crystal & space group & system & method & remark & result & experiment \\
\hline
K3Mg2F7 & I4/mmm & - & r²SCAN0 & - & net magnetization 0.00 μ_B/atom & - \\
Y2CoAl4Si2 & I4/mmm & - & r²SCAN & - & average volume per atom 17.9 Å³ per atom & - \\
CsAcF4 & R-3m & - & vdW-DF3-opt2 & - & average volume per atom 21.8 Å³ per atom & - \\
Fe3F8 & Cmmm & - & r²SCAN+U & the magnetic order is undecided & maximum on-site magnetic moment 4.02 Bohr magnetons; spontaneous magnetization 0.00 T; FM stabilisation energy against the most favourable competing order -36 meV per magnetic atom & - \\
LiOH·2H2O & P1 & pH: 7 & a Pourbaix diagram (r²SCAN+rVV10, with tabulated energies of ions and oxides) & - & aqueous decomposition free energy ΔG_pbx at 1.23 V and pH 7 0.10 eV per atom; proportion of atoms other than O and H forming aqueous or gaseous species at 1.23 V and pH 7 100 %; PBR based on oxygen-containing solid products (pH 7, 1.23 V) 0.0 & - \\
2H-tungsten sulfoselenide & - & - & r²SCAN+D4 & - & average volume per atom 19.4 Å³ per atom & - \\
BaBe2As2 & P-3m1 & - & r²SCAN & - & mass per unit volume 4.90 g/cm3; cohesive energy 3.74 eV per atom & - \\
BaNi2P2 & I4/mmm & - & r²SCAN & - & incompressibility 81 GPa & - \\
AsSeI & P3m1 & - & r²SCAN+rVV10 & - & average volume per atom 28.6 Å³ per atom & AsSeI (P21/c): volume 30.09 Å³/atom (diffraction) \\
KPF6 (potassium hexafluorophosphate) & R-3 & - & r²SCAN+rVV10 & - & modulus of elasticity in shear 14 GPa; Young's modulus of elasticity 37 GPa & - \\
sulvanite Cu3NbTe4 & P-43m & - & r²SCAN+D4 & - & net magnetization 0.00 μ_B/atom & - \\
NiReF6 & Pn-3 & - & r²SCAN+U & - & calculated minimum direct band gap 2.68 eV & - \\
Mn2FeCr3O8 & R-3m & - & r²SCAN+U & - & heat of formation -2.21 eV per atom & - \\
WO3 & Pm-3m & - & GGA-PBE & - & heat of formation -2.13 eV per atom & formation enthalpy -843 kJ/mol (ReO3 type) \\
Be2(SO4)F2 & C2 & - & r²SCAN & - & mass per unit volume 2.64 g/cm3; decomposition energy (negative if stable) 4 meV atom⁻¹; cohesive energy 5.11 eV per atom & - \\
FeOsO4 & P-421m & - & r²SCAN+U & - & largest altermagnetic splitting between spin-up and spin-down bands 0.50 eV; average altermagnetic (AM) splitting of opposite-spin bands 0.074 eV; altermagnetic (AM) stabilisation energy ΔE = min(E_non-AM) − min(E_AM) 3.7 meV per magnetic atom & - \\
CsFeGeO4 & C2 & - & r²SCAN+U & - & heat of formation -1.84 eV per atom & - \\
Ru6IrB3 & P63mc & - & r²SCAN & - & heat of formation -0.14 eV per atom & - \\
Rb2NaRhF6 & Fm-3m & - & r²SCAN & - & average volume per atom 15.2 Å³ per atom & volume 15.31 Å³/atom (diffraction) \\
YAuGe & P63mc & - & GGA-PBEsol & - & average volume per atom 20.3 Å³ per atom & volume 20.52 Å³/atom (diffraction) \\
CdCN2 (cadmium cyanamide) & R-3m & - & r²SCAN & - & calculated band gap E_g 2.79 eV & - \\
AcMnO3 & Imma & - & r²SCAN & - & maximum on-site magnetic moment 3.40 Bohr magnetons; spontaneous magnetization 0.75 T; magnitude of the spin polarization at the Fermi level 100 %; FM stabilisation energy against the most favourable competing order 30.1 meV per magnetic atom & - \\
stibnite (antimony sulfide) & - & - & r²SCAN & - & high-frequency dielectric constant ε_∞ (r2SCAN) 11.16 & electronic permittivity 9.5 (along c, 320 K, infrared reflectance) \\
normal spinel ZFO & - & bands: r2scan & r²SCAN & - & bandwidth W of the frontier d manifold 3.80 eV; t_max (frontier d bands) 0.280 eV; on-site energy spread within the frontier d manifold 2.48 eV & - \\
NdCdAsO & P4/nmm & - & GGA-PBE & - & heat of formation -1.69 eV per atom & - \\
Pb2BiO4Cl & P4mm & - & HSE06+D3 & - & heat of formation -1.07 eV per atom & - \\
wolframite-type MgMoO4 & P2/c & - & GGA-PBE & - & mass per unit volume 4.54 g/cm3; decomposition energy (negative if stable) 47 meV atom⁻¹; cohesive energy 5.66 eV per atom & - \\
C8P2O5 & R32 & - & r²SCAN+rVV10 & - & heat of formation -0.91 eV per atom & - \\
Y2Mg7S10 & P-1 & - & GGA-PBE & - & calculated minimum direct band gap 2.87 eV & - \\
AgGaCl5 & P-1 & - & r²SCAN+rVV10 & - & maximum on-site magnetic moment 0.36 Bohr magnetons; spontaneous magnetization 0.00 T; FM stabilisation energy against the most favourable competing order -11 meV per magnetic atom & - \\
RhTeCl & P2/m & - & r²SCAN+rVV10 & - & average volume per atom 23.6 Å³ per atom & - \\
PdCl3 (palladium trichloride) & P2_1/c & - & r²SCAN+rVV10 & - & calculated minimum direct band gap 0.46 eV & - \\